Compound & Symmetry & Case & Theory & Remark & Result & observed \\
\hline
Zr2PdNiZn2In2 & P-4m2, No. 115 & - & HISS & - & D(E) averaged from about 0.2 eV below to about 0.2 eV above EF 0.276 states/eV per atom & - \\
TaAu6Al & P4/mmm, No. 123 & on the lattice of TaPt6Al & PET-OMat-S (machine-learned potential) & - & frequency of the lowest Γ-point optical mode (negative values denote imaginary frequencies) 59.12 cm-1 & - \\
Sc2Mn2NiRh3 & Fmmm & - & r2SCAN & - & crystal density 7.884 g cm⁻³; average nearest-neighbour interatomic distance 2.676 Å; unit-cell edge length a 6.393 Å; cell length b 8.583 Å; c 8.708 Å; average distance from Rh to its 8 nearest neighbors 2.688 Å & - \\
Na2TiF6 (sodium hexafluorotitanate) & P-62m, No. 189 & on the lattice of Na2ZrF6 & HSE06 & - & calculated bandgap energy 5.8 eV & - \\
NiTa2O6 (nickel tantalate) & P4_2/mnm, No. 136 & - & HSE06 & - & calculated bandgap energy 4.3 eV & - \\
SbAsO4 & I4_1/a, No. 88 & - & PBEsol & - & average electronic part of the relative permittivity 6.307; isotropically averaged refractive index n(λ → ∞) 2.511; optical birefringence (extraordinary minus ordinary) -0.048 & - \\
Fe4Al3 & I4/mmm, No. 139 & +4.5% uniaxial strain along [001] & r2SCAN & - & D(E) averaged from about 0.2 eV below to about 0.2 eV above EF 0.468 states/eV per atom; spin polarisation in the vicinity of the Fermi level -23.05 %; largest atomic spin magnetic moment 2.652 μ_B; strain energy per atom 8.680 meV/atom; applied uniaxial stress (σ > 0 for tension) 4.724 GPa & - \\
AgAu5In2 & I4/mmm, No. 139 & - & PET-MAD-S 1.6 (machine-learned potential) & without LO-TO splitting & top zone-centre optical mode 144 cm-1 & - \\
LiZrNO & Pmmn, No. 59 & - & LDA & - & average electronic part of the relative permittivity 6.660; isotropically averaged refractive index n(λ → ∞) 2.581 & - \\
BaSrLaHfO6 & Cm & - & r2SCAN & doubtful: the cell and its end members may not have kept one structure & ΔE_mix vs. C2/m Ba2LaHfO6 and C2/m Sr2LaHfO6 4.708 meV/atom & - \\
MoNb2N3 & Cm, No. 8 & - & revTPSS & - & D(E) averaged from about 0.2 eV below to about 0.2 eV above EF 0.357 states/eV per atom & - \\
Mo2RuNi & I4/mmm, No. 139 & - & PBEsol & - & frequency of the lowest Γ-point optical mode (negative values denote imaginary frequencies) 169.9 cm-1; ab-plane electron-phonon resistivity at 300 K 8.666 micro-ohm cm; phonon-limited electrical resistivity ρc at 300 K 11.16 micro-ohm cm; electron-phonon mass enhancement parameter λ 0.418; 300 K electron mean free path 9.384 nm & - \\
Zr4AuAg & P4/mmm, No. 123 & - & r2SCAN & - & unit-cell edge length a 3.282 Å; c 11.82 Å; crystal density 8.733 g cm⁻³; average nearest-neighbour interatomic distance 3.003 Å & - \\
orthorhombic ZnGeN2 & Pna21 & - & BLYP & - & calculated bandgap energy 2.0 eV & band gap 3.2 eV (powder, diffuse reflectance at room temperature) \\
CuAl2-type iron digermanide & - & +1.6% biaxial strain in the (110) plane & HSEsol & - & net magnetization 0.7 μ_B/atom & - \\
Zr2Fe2Al & C2/m, No. 12 & - & r2SCAN & - & unit-cell edge length a 8.670 Å; cell length b 5.160 Å; c 4.082 Å; crystal density 6.619 g cm⁻³; average nearest-neighbour interatomic distance 2.425 Å; average distance from Al to its 4 nearest neighbors 2.548 Å & - \\